Simulation summary

Within GGA-PBE, ScBiGa2O6 in No. 146 is found to have a static relative permittivity of 27.8.
Within vdW-DF-cx, GaNbSe2Te2 in No. 187 is found to have a calculated band-gap energy of 0.00 eV.
Within LAK, Y3Pd4 in R-3 (+4.5% uniaxial strain along [0001], other dimensions held) is found to have a density of electronic states g(E) within roughly 0.4 eV on either side of the Fermi level of 0.504 states/eV per atom.
Within PET-OMat-S (machine-learned potential), NiCuAl in No. 156 is found to have a heat of formation of -0.15 eV/atom.
Within LDA, GaBNP in No. 187 is found to have a ⟨vF⟩ of 2.912 10⁵ m/s.
TaSiGe in No. 22 was studied in MACE-MPA-0 (machine-learned potential), where its volume equals 15.4 Å³/atom.
Within MACE-MPA-0 (machine-learned potential), Cs2PbSnBr6 in P4/m (at 4 GPa) is found to have a volume of 35.2 Å³/atom.
HfZr2O6 in I4/mmm was studied in GGA-PBE, where its calculated minimum direct band gap equals 3.583 eV.
In2GaAlO4 in P-3m1 was studied in GGA-PBEsol, where its min. optical phonon freq. at Γ (imag. as negative) equals 43.69 cm-1.
Within HSE, TiSi2O6 in No. 21 is found to have a calculated band-gap energy of 5.96 eV.
Within GFN1-xTB (tight binding), 1T-niobium(IV) selenide in No. 164 is found to have a compression modulus of 72 GPa. When NbSe2 (P63/mmc) is measured, the bulk modulus is 41 GPa.
Within GGA-PBEsol, L12 TaCo3 in No. 221 is found to have a C44 of 191.8 GPa, a ν (Hill average) of 0.268, a longitudinal wave velocity of the polycrystalline aggregate of 6.079 km/s, a S-wave velocity of the polycrystalline material of 3.424 km/s and a θD from elastic constants of 501.8 K.
InBAsSb in No. 160 was studied in GGA-PBE, where its volume equals 23.8 Å³/atom.
Within GGA-PBE, TiO (titanium(II) oxide) in No. 221 is found to have a density of electronic states g(E) within roughly 0.2 eV on either side of the Fermi level of 0.865 states/eV per atom, a G_VRH of 49.65 GPa, an isotropic Young's modulus in the Voigt–Reuss–Hill (VRH) scheme of 137.9 GPa, a C11 of 282.3 GPa, a C12 of 170.1 GPa and a C44 of 45.76 GPa.
ordered In0.5GaAl0.5O3 in No. 146 was studied in GGA-PBE, where its harmonic mean of the directional hole effective masses equals 1.778 m_e.
Within GGA-PBE, ZnO (zinc monoxide) in No. 36 is found to have a volume of 12.4 Å³/atom. In experiments on ZnO (P63mc), the volume is 11.90 Å³/atom (298 K, diffraction).
Within LDA, K2PtSeS in No. 47 (-2.4% biaxial strain in the (001) plane) is found to have a volume of 23.1 Å³/atom.
Within GGA-PBE, PdAuAgBi in No. 166 (at 10 GPa) is found to have a density of electronic states g(E) within roughly 0.2 eV on either side of the Fermi level of 0.281 states/eV per atom.
Ge5Sn7 in No. 156 was studied in GFN1-xTB (tight binding), where its compression modulus equals 57 GPa.
Within GGA-PBEsol, VPt2Se4Te2 in No. 12 is found to have a volume of 21.8 Å³/atom.
ordered BaZr0.5Ti0.5O3 in No. 25 (-0.75% biaxial strain in the (001) plane) was studied in GGA-PBE, where its calculated band-gap energy equals 2.34 eV. In experiments on unstrained BaZr0.5Ti0.5O3 (alloy, Pm-3m), the band gap is 3.3 eV (diffuse reflectance).
FeCo2S4 in Fd-3m was studied in MACE-MPA-0 (machine-learned potential), where its volume equals 14.3 Å³/atom.
MgGeNP in P3m1 (+1% uniaxial strain along [11-20]) was studied in LAK, where its calculated band-gap energy equals 1.89 eV.
Cs3AgS in No. 194 was studied in HSE06@PBE, where its calculated minimum direct band gap equals 2.388 eV.
Sr2HfNbO6 in No. 123 was studied in GGA-PBE, where its density equals 6.532 g/cm3, its nearest-neighbor distance averaged over all atoms equals 2.213 angstrom, its cell length a equals 4.096 angstrom, its c equals 8.221 angstrom and its mean distance between the niobium site and the 4 closest atoms equals 2.040 angstrom.
Na4ZnPAs in No. 160 was studied in r²SCAN, where its calculated minimum direct band gap equals 1.309 eV.
TiTaGe2Si2 in F222 (-1.5% uniaxial strain along [100]) was studied in r²SCAN, where its volume equals 14.9 Å³/atom.
Within SevenNet-0 (machine-learned potential), PtPd2NiSi4 in No. 6 is found to have a min. optical phonon freq. at Γ (imag. as negative) of 63.93 cm-1.
Within LDA, PbZrO3 in Amm2 (+0.8% biaxial strain in the (010) plane) is found to have a volume of 14.2 Å³/atom. Experiment gives unstrained PbZrO3 (Amm2) a volume of 14.36 Å³/atom (diffraction).
Mg2CdCl6 in No. 12 was studied in PBE+D3(BJ), where its static relative permittivity equals 6.0.
Within GGA-PBE, InSbSeTe2 in No. 44 (on the lattice of BiSbSeTe2) is found to have a density of electronic states g(E) within roughly 0.2 eV on either side of the Fermi level of 0.545 states/eV per atom.
VSeS in No. 187 (on the lattice of WSeS) was studied in LDA, where its density of electronic states g(E) within roughly 0.4 eV on either side of the Fermi level equals 0.659 states/eV per atom, its spin polarisation in the vicinity of the Fermi level equals -6.86 % and its maximum site-projected spin moment equals 0.568 Bohr magnetons.